Computed values

[HSE06] tetragonal RuPtCoNi5 in P4/mmm: calculated band gap = 0.0 eV
[HSE06] orthorhombic ordered Cd0.25Zn0.75S in Amm2, under biaxial strain of -0.8% in the (001) plane: calculated band gap = 2.8 eV; vs experiment: Cd0.25Zn0.75S (alloy, P63mc): band gap = 3.2 eV (film, optical absorption)
[LDA] rhombohedral Ta2AlC in R-3m: volume = 14 Å³ per atom
[LDA] tetragonal CaMgSF2 in P4mm, fixed SrMgSF2 cell: calculated band gap = 2.9 eV
[rVV10] Bi4S3SeTe2 in R3m: electron effective mass = 0.27 electron masses
[HISS] hexagonal Zr2AuC in P63/mmc: calculated band gap = 0.0 eV
[optB88-vdW] rhombohedral SbInF6 in R-3: calculated band gap = 3.3 eV
[GAM] tetragonal Rb2TiCl4Br2 in I4/mmm: volume = 31 Å³ per atom